Computed values

compound  space group  case  functional  remark  result  experimental value
intermetallic TaV$_4$  -  (110) slab, ~8 Å slab cut parallel to {321} of the cubic parent structure, with Nb occupying the outermost V sites  DFT-PBE  doubtful  distance from a replaced site to the nearest atom of the rest of the film 2.464 Å  -
CuPt-ordered In$_2$PAs  -  -  DFT-PBEsol  -  lattice constant a 4.231 Å; lattice constant c 20.74 Å  -
W$_2$GeSi$_3$  Amm2, #38  (010) surface plane, slab thickness = 6.9 Å  DFT-PBEsol  -  work function 4.4 eV  -
SnSiGe$_2$  Pmm2, #25  arsenic on the germanium site (site 4 of 6), with 16.7% arsenic  DFT (r2SCAN)  -  lattice constant a 4.194 Å; lattice constant b 4.204 Å; lattice constant c 17.23 Å; mean distance from the doped site to its 4 nearest neighbours 2.498 Å; change in volume per atom 1.526 %  -
wurtzite CdS  -  -  PBEsol+D3  -  formation energy -0.7 eV per atom  formation enthalpy = -162 kJ/mol (α (hexagonal), 298 K)
GeCSi$_{10}$  P1, #1  neutral missing carbon atom, simulation box of 48 atoms  DFT-PBE  -  calculated gap between filled and empty levels 0.000 eV  -
beta-InSe  P63/mmc  Cd substituting for In, under -4.5% of biaxial strain in the (0001) plane, 1 in 16  HSE03  -  calculated widest gap near the Fermi level 1.476 eV; calculated gap between filled and empty levels 0.000 eV  InSe (P63/mmc): band gap = 1.34 eV (as the energy of the lowest free exciton, at 17 K, by optical absorption, on a single crystal)
cesium osmium oxide CsOs$_2$O$_6$  I4$_1$/amd, #141  neutral osmium self-interstitial, simulation box of 36 atoms  revTPSS  doubtful: the average over energy may be far from the value at the Fermi level itself, and can even change the other way  density of states within about 0.4 eV of the Fermi level 0.500 states/eV per atom  -
1T-TiSe$_2$  -  neutral lithium interstitial defect, 27-atom supercell, Ti-rich conditions  DFT (LDA)  doubtful: it includes the strain energy of another functional's geometry  formation energy -1.8 eV  -
Ni3Sn-type InTi$_3$  -  (0001) surface plane, slab thickness = 4.7 Å  DFT-PBEsol  -  mean distance to the nearest neighbour 2.702 Å; distance between the film's outermost nuclei 2.957 Å; shortest distance between two atoms 2.628 Å  -
WC-type TaN  -  (11$\bar{2}$0) surface plane, slab thickness = 10.2 Å  PW91  doubtful: it includes the strain energy of another functional's geometry  surface energy 3.3 J/m²  -
intermetallic Ag$_3$Sn  -  (100) slab, ~7 Å thick, outermost Ag replaced by Pd  DFT-PBEsol  -  work function 4.6 eV  -
rutile SnO$_2$  -  (100) surface plane, slab thickness = 7.2 Å  revPBE  -  ionization potential 7.8 eV  SnO2 (P42/mnm): ionisation energy = 8.6 eV
hafnium zirconium nitride Hf$_3$ZrN$_4$  R$\bar{3}$m, #166  -  PET-MAD-S 1.6 (machine-learned potential)  -  bulk modulus 222 GPa  -
Ge$_3$Si$_3$N$_8$  Cc, #9  aluminum on the germanium site (site 1 of 3), 1 of 6 replaced  DFT (r2SCAN)  doubtful  net spin moment of the cell 0.499 μB; largest spin moment on one atom 0.087 μB  -
trirutile Ta$_2$MgO$_6$  -  (001) surface plane, slab thickness = 18.5 Å  DFT (LDA)  -  electron affinity 5.2 eV  -
MoW$_3$Se$_6$Te$_2$  Pm, #6  -  PET-OMat-S+D3(BJ) (machine-learned potential)  -  volume 21 Å³ per atom  -
indium gallium arsenide InGaAs$_2$  P3m1, #156  (11$\bar{2}$0) surface plane, slab thickness = 6.2 Å  DFT-PBEsol  -  ionization potential 5.2 eV  -
GeSi$_2$N$_4$  I$\bar{4}$2d, #122  neutral antisite silicon on the germanium sublattice, simulation box of 28 atoms  HSE06@PBE  -  calculated widest gap near the Fermi level 4.657 eV; calculated gap between filled and empty levels 4.657 eV  -
nickel zinc selenide NiZnSe$_2$  R$\bar{3}$m, #166  (11$\bar{2}$0) surface plane, slab thickness = 7.2 Å  DFT (r2SCAN)  -  calculated band gap 0.0 eV  -
tantalum niobium tungsten carbide TaNbW$_2$C$_4$  P3m1, #156  neutral missing tungsten atom (site 1 of 2), vs. pure elements, 32 atoms/cell  AM05  doubtful: it includes the strain energy of another functional's geometry  formation energy 1.7 eV  -
GeSb$_2$STe$_3$  R3m, #160  -  DFT (LDA)  doubtful: the gap is so narrow that the bands may be crossed or inverted  calculated smallest direct gap 0.119 eV  -
HgBrI  P$\bar{4}$m2, #115  -  PBE+D3(BJ)  -  lattice constant a 4.333 Å; lattice constant c 11.68 Å  -
zinc-blende GaN  F-43m  -  DFT-PBE  -  calculated widest gap near the Fermi level 1.914 eV; calculated gap between filled and empty levels 1.914 eV  band gap = 3.28 eV (zincblende)